- monoclinic Al6As4SbP (space group #8), (010) surface, 18.4 Å thick film: LDA VBM depth below vacuum 5.3 eV
- monoclinic Sb4SSeTe4 (space group #6): PET-OMat-S+D3(BJ) (machine-learned potential) ΔEf -0.2 eV atom⁻¹
- monoclinic GeSi3O8 (space group #5): r²SCAN CBM effective mass 0.57 mₑ
- rhombohedral GaAlAsSb (space group #160), neutral Va_Al, biaxially strained by +0.8% in the (0001) plane (ordered-cell indices), supercell of 28 atoms: r²SCAN (remark: doubtful: the moment doesn't fit the electron count, so bands are partly filled on this k-mesh) total spin magnetic moment of the cell 0.756 μB, maximum site-projected spin moment 0.160 μB
- CuPt-ordered AlGaAs2 (space group #160), (11-20) surface, 6.0 Å thick film: RPBE+D3 VBM depth below vacuum 5.0 eV
- corundum-type diindium trioxide, (10-11) surface, 4.6 Å thick film: SevenNet-0 (machine-learned potential) γ_surf 1.0 J/m2
- wurtzite indium monophosphide (space group #186): PBE+D3 atomic volume 26 Å³ per atom; vs measured: InP (F-43m): volume = 25.27 Å³/atom (diffraction)
- tetragonal Lu2Si4TaNbO16 (space group #115): r²SCAN (remark: doubtful: it includes the strain energy of another functional's geometry) mixing enthalpy with respect to I-4m2 LuSi2NbO8 and I-4m2 LuSi2TaO8 -0.012 meV per atom
- rhombohedral PdNi (space group #166): LDA calculated energy band gap 0.0 eV
- tetragonal NiCu5 (space group #123): PBEsol ΔEf 0.0 eV atom⁻¹
- rhombohedral In2AlGaS6 (space group #146): GW (G0W0@PBE) calculated energy band gap 1.4 eV
- trigonal MgZnSSe (space group #156), (11-20) surface, 6.1 Å thick film: LDA conduction band minimum below the vacuum level 3.5 eV
- trigonal CdZnO2 (space group #156), In_Cd (site 2 of 2), substituted fraction x = 1/8: PBEsol calculated occupied-unoccupied gap 0.000 eV
- monoclinic Ti2Sn2S5Se3 (space group #6): r2SCAN+D3(BJ) calculated energy band gap 0.0 eV
- A15 V3Sn, Pb_Sn, 25% Pb doping: r²SCAN unit-cell parameter a 4.954 Å, average of the 12 shortest interatomic distances from the doping site 2.805 Å, relative change in volume per atom 0.908 %
- orthorhombic indium monochloride (space group #63), (100) surface, 8.6 Å thick film: r²SCAN γ_surf 0.2 J/m2
- Sn3GeSi2N8 (space group Pm), neutral Li interstitial, 28-atom cell: PBE displacement d_max of the most displaced host atom 0.233 Å
- monoclinic RbLi2CaSe4 (space group #8), neutral Rb_i, 32-atom supercell: LDA N(E) within ~0.4 eV of EF 0.101 states/eV per atom
- alpha-quartz silicon(IV) oxide (space group #152), B_Si, substituted fraction x = 1/9: LDA total spin magnetic moment of the cell 1 μB, maximum site-projected spin moment 0.154 μB
- orthorhombic SrCu2Sb2 (space group #67), Pd_Cu (5-fold site), substituted fraction x = 1/12: PBE unit-cell parameter a 6.502 Å, unit-cell edge length b 6.510 Å, cell parameter along the c axis 10.91 Å, average of the 5 shortest interatomic distances from the doping site 2.724 Å, relative change in volume per atom 0.375 %
- monoclinic lithium vanadium oxyfluoride (space group #12), (100) surface, 8.8 Å thick film: PBE (remark: doubtful: it includes the strain energy of another functional's geometry) γ_surf 1.8 J/m2
- cubic MgZnRh4O8 (space group #216): MACE-MPA-0 (machine-learned potential) polycrystalline shear modulus in the Voigt-Reuss-Hill approximation 40.62 GPa, modulus of elasticity (Hill average) 112.4 GPa, highest Γ-point phonon frequency of the simulation cell 542.2 cm^-1, mixing enthalpy with respect to Fd-3m MgRh2O4 and Fd-3m ZnRh2O4 1.606 meV per atom, isotropic Poisson ratio (VRH) 0.383, polycrystalline P-wave velocity 5.774 km s⁻¹
- Al4P2AsSb (space group R3m), (11-20) surface, 10.1 Å film: PBE VBM depth below vacuum 5.0 eV
- orthorhombic Ga2PAs (space group #31): GFN1-xTB (tight binding) atomic volume 23 Å³ per atom
- wurtzite aluminum monophosphide, (10-10) surface, 6.7 Å thick film: PBE VBM depth below vacuum 5.8 eV
- TaW3S8 (space group Pmm2), neutral W vacancy (site 2 of 3), 24-atom cell, from the pure elements: revPBE (remark: doubtful: it includes the strain energy of another functional's geometry) ΔEf 6.0 eV
- PtAuIn4 (space group R-3m): PBEsol N(E) within ~0.4 eV of EF 0.367 states/eV per atom
- tetragonal La2Ni2In (space group #127), (100) surface, 3.8 Å thick film: vdW-DF (remark: doubtful: it includes the strain energy of another functional's geometry) γ_surf 1.1 J/m2
- In2AlAs3 (space group Pm): r²SCAN atomic volume 26 Å³ per atom
- orthorhombic InGaAlP3 (space group #20), (110) surface, 15.9 Å thick film: HSE06@PBE VBM depth below vacuum 5.6 eV
- zinc-blende tantalum(IV) carbide, (110) surface, 13.6 Å thick film: r2SCAN+rVV10 N(E) within ~0.2 eV of EF 0.316 states/eV per atom
- orthorhombic ZrHf2TiO8 (space group #21): PBE ΔEf -3.4 eV atom⁻¹